formula  symmetry  system  functional  work function [eV]  experimental value
FeCoNi  I4mm  (100) surface, 4.9 Å film  PBEsol  4.57  -
Au1 Mg1  -  (110)-oriented film, t ≈ 9 Å, outermost Mg atoms replaced with Y  PBEsol  3.06  -
cobalt disilicide (CoSi2)  -  (110)-oriented film, t ≈ 9 Å, outermost Si atoms replaced with Mo  optB88-vdW  5.29  -
(1 1 0)-oriented B1 hafnium(IV) carbide surface  -  film thickness 13.0 Å  PBE  3.55  HfC (Fm-3m): work function 4 eV
(1 1 0)-oriented half-Heusler TiPtGe surface  -  film thickness 6.3 Å  r2SCAN  4.35  -
2H-tantalum disulphide  -  two-dimensional crystal, 1-layer  PBE  5.95  TaS2 (P63/mmc): work function 5.6 eV
(11-20)-oriented Ag2 Bi1 In1 Li4 surface  R3m  film thickness 7.0 Å  RPBE  3.37  -
Ce2Cu3Zn  Cm  (010) surface, 4.4 Å film  PBEsol  3.53  -
(1 0 0)-oriented B19 MoPt surface  -  film thickness 9.0 Å  PBE  5.13  -
rhombohedral graphite (C)  R-3m  sheet, 1 layer  rVV10  4.28  C (bilayer graphene, P63/mmc): work function 4.37 eV (few layers, film, 2 layers, 300 K, scanning Kelvin probe microscopy with gold-calibrated tip)
MnP-type PdSi  Pnma  (100) surface, 8.3 Å film  PBE  4.87  -
(11-20)-oriented Ir1 Ru1 surface  R-3m  film thickness 8.1 Å  r2SCAN  4.53  -
(1 0 0)-oriented As1 Nb1 P1 Ta1 surface  Imm2  film thickness 10.0 Å  revPBE  4.50  -
(0 0 1)-oriented B20 nickel monosilicide surface  -  film thickness 4.5 Å  PBEsol  4.80  NiSi (Pnma): work function 4.84 eV
(1 1 0)-oriented Mo2 Ta1 surface  Fmmm  film thickness 6.6 Å  PBE  3.93  -
tungsten(IV) telluride (WTe2)  -  niobium on the tungsten site in a sheet, doped with 12.5% niobium  PBEsol  4.56  -
(0 1 0)-oriented ordered TiSi0.5Ge0.5 surface  P-6m2  film thickness 3.5 Å  r2SCAN  4.53  -
(0 0 1)-oriented Al2 Cu1 surface  P2/m  film thickness 6.6 Å  PBEsol  4.33  -
TaWMo  Fmm2  (010) surface, 9.2 Å film  PBE  4.65  -
(1 0 0)-oriented Ge2 Hf1 Ni1 surface  Pmn21  film thickness 7.8 Å  r2SCAN  4.22  -
(0 0 1)-oriented rutile molybdenum(IV) oxide surface  P42/mnm  film thickness 5.4 Å  r2SCAN  3.96  MoO2 (monoclinic distorted rutile, P21/c): work function 5.15 eV (VLEED)
(0001)-oriented dhcp palladium surface  -  film thickness 15.8 Å  r2SCAN  5.23  Pd (phase not stated): work function 5.19 eV (electrocatalyst sample, UPS)
(11-20)-oriented AlB2-type lutetium diboride surface  -  film thickness 6.4 Å  r2SCAN  3.58  -
trilithium arsenide (Li3As)  Pm-3m  (1 1 1) surface, film thickness 6.8 Å  LDA  4.00  -
Ge1 In2 Te4  R-3m  two-dimensional crystal, thickness of 2 layers  LDA  5.36  -
(0 1 0)-oriented Ge2 Mo1 Si4 W2 surface  C2/m  film thickness 9.1 Å  r2SCAN  4.39  -
(1 0 0)-oriented ε-Ag3Sn surface  -  film thickness 7.2 Å  LDA  4.83  -
(11-20)-oriented Li1 Pt1 surface  P-6m2  film thickness 4.1 Å  PBEsol  4.10  -
(0 0 1)-oriented MnP-type palladium monogermanide surface  Pnma  film thickness 6.3 Å  r2SCAN  4.45  -
(1 1 0)-oriented cubic columbium carbide surface  -  film thickness 9.4 Å  PBEsol  3.90  NbC (Fm-3m): work function 4.1 eV
(10-10)-oriented delta′-niobium(III) nitride surface  -  film thickness 10.3 Å  PBEsol  3.77  NbN (phase not stated): work function 3.92 eV
(10-10)-oriented Li1 Pt2 Sn1 surface  P63/mmc  film thickness 3.9 Å  PBE  4.52  -